optPBE-vdW predicts that tetragonal Y4Sc3(101) surface (#139) (10.2 Å thick film) has a calculated band gap of 0.0 eV.
HSE12s gives a (001) slab of ZrTi3Nb3 (film thickness ~15 Å, plane indexed on the ordered lattice, Ta replacing the outermost Zr atoms) a calculated band gap of 0.0 eV.
PBEsol predicts that a (100) slab of RbIn4I5 (~11 Å thick ({310} of the parent cubic lattice), outermost In replaced by Li) has a calculated band gap of 2.0 eV.
LDA gives monoclinic AgZn4 (#12) a calculated band gap of 0.0 eV.
HISS predicts that BaPd2Au (R-3m) has a calculated band gap of 0.0 eV.
HISS gives Zn2Al7 (P-31m) a calculated band gap of 0.0 eV.
GW (G0W0@r2SCAN) predicts that the (11-20) surface of CuInS2 (R3m) (5.8 Å film) has a calculated band gap of 1.4 eV. Measurements on bulk CuInS2 (I-42d) find a band gap of 1.5 eV (optical absorption and thermoreflectance).
PBEsol predicts that the (11-20) surface of YCo2Zn (R3m) (8.0 Å film) has a calculated band gap of 0.0 eV.
r2SCAN gives a (100) film of Pd5Ni7 (about 12 Å thick ({10-12} on the underlying hexagonal axes), with Ge for the outermost Pd) a calculated band gap of 0.0 eV.
DSH predicts that chalcopyrite silver aluminum selenide (#122) has a calculated band gap of 2.7 eV. When AgAlSe2 (I-42d) is measured, the band gap is 2.55 eV.
HSE06 predicts that monoclinic CuGe2As3(010) surface (#9) (5.9 Å thick film) has a calculated band gap of 0.0 eV.
SCAN predicts that triclinic LaGaAl2O6 (#2) has a calculated band gap of 4.1 eV.
PBEsol predicts that orthorhombic LaRu2AlO6(110) surface (#31) (8.9 Å thick film) has a calculated band gap of 0.0 eV.
LDA gives tetragonal CaNiAsN (#129) a calculated band gap of 0.0 eV.
BEEF-vdW predicts that orthorhombic Zr2TiN(100) surface (#71) (9.9 Å thick film) has a calculated band gap of 0.0 eV.
HSE06 predicts that monoclinic Ga2Si2O7(010) surface (#14) (9.4 Å thick film) has a calculated band gap of 4.5 eV.